DFT results

With LDA, we obtain for a sheet of GeS (space group R3m) (2 layers) (remark: doubtful) an EA of 5.01 eV. As measured, GeS (Pnma) has an electron affinity of 4.11 eV (photoemission ionisation energy minus band gap).
Calculations on the (001) surface of ScGaO3 (space group Pnma) (5.0 Å film) with LDA yield an EA of 4.05 eV.
Calculations on the (010) surface of La4S5O (space group Cm) (4.3 Å film) with PBE+D3(BJ) yield an EA of 2.72 eV.
With HSEsol, we obtain for a sheet of GeSb2Se2Te2 (space group R3m) (1 layer) (remark: doubtful) an EA of 4.79 eV.
With LDA, we obtain for the (11-20) surface of K2PdC2 (space group P-3m1) (7.8 Å film) an EA of 2.23 eV.
Calculations on the (110) surface plane of zinc-blende gallium arsenide (6.1 Å thick film) with PBE+D3(BJ) yield an EA of 4.63 eV. When it is measured, the electron affinity is 4.07 eV (single crystal, (110) face, photoelectric threshold minus gap).
With HSE06, we obtain for the (11-20) surface plane of wurtzite magnesium oxide (8.3 Å thick film) an EA of 2.10 eV. Experimentally, MgO (Fm-3m) has an electron affinity of 1 eV.
With GGA-PBE, we obtain for the (010) surface plane of InScN2 (space group C2/m, monoclinic) (6.5 Å thick film) an EA of 4.04 eV.
Calculations on a 2D sheet of Bi4Sb2Te9 with HSEsol yield an EA of 4.35 eV.
With GGA-PBE, we obtain for the (11-20) surface plane of AlInPSb (space group R3m, rhombohedral) (10.8 Å thick film) an EA of 4.19 eV.
With GGA-PBEsol, we obtain for the (11-20) surface of Al2NP (space group P3m1) (6.9 Å film) an EA of 3.82 eV.
With GGA-PBEsol, we obtain for a sheet of 3R-MoS2 (space group R3m) (3 layers) (remark: doubtful) an EA of 4.42 eV. As measured, MoS2 (P63/mmc) has an electron affinity of 4 eV.
With vdW-DF2, we obtain for a sheet of Cu2SO4 (space group Fddd) (3 layers) an EA of 4.36 eV.
With HSE06@PBE, we obtain for the (10-10) surface of wurtzite InP (space group P63mc) (14.6 Å film) an EA of 4.09 eV. In experiments on InP (F-43m), the electron affinity is 4.37 eV (approximate value).
Calculations on the (010) surface plane of Ga5As3Sb2 (space group Cm, monoclinic) (6.3 Å thick film) with PBE+D3(BJ) yield an EA of 4.47 eV.
With r²SCAN, we obtain for the (010) surface of Cd2HgS2Se (space group Cm) (8.3 Å film) an EA of 4.45 eV.
Calculations on a 2D sheet of ZnHgCl4 with GGA-PBE yield an EA of 4.96 eV.
With LDA, we obtain for the (001) surface plane of tetragonal γ-lithium aluminate (11.0 Å thick film) an EA of 2.82 eV.
With GGA-PBEsol, we obtain for a 2D sheet of PbSiCTe (remark: doubtful) an EA of 3.78 eV.
Calculations on the (001) surface of rock-salt NaCl (space group Fm-3m) (8.4 Å film) with GGA-PBE yield an EA of 1.75 eV. In experiments on NaCl (Fm-3m), the electron affinity is 0.5 eV (single crystal, from Ag vacuum threshold minus Ag contact barrier, internal photoemission threshold).
Calculations on the (11-20) surface plane of AlYN2 (space group P3m1, trigonal) (6.9 Å thick film) with HSEsol yield an EA of 1.71 eV.
Calculations on the (010) surface plane of Pb5SSe2Te2 (space group R3m, rhombohedral) (8.8 Å thick film) with HSE03 yield an EA of 3.56 eV.
Calculations on a 2D sheet of PbGeS3 (space group P21/c, monoclinic) (1L) with rev-vdW-DF2 yield an EA of 3.89 eV.
With GGA-PBEsol, we obtain for the (11-20) surface plane of Al2GaIn2P5 (space group R3m, rhombohedral) (6.0 Å thick film) an EA of 4.87 eV.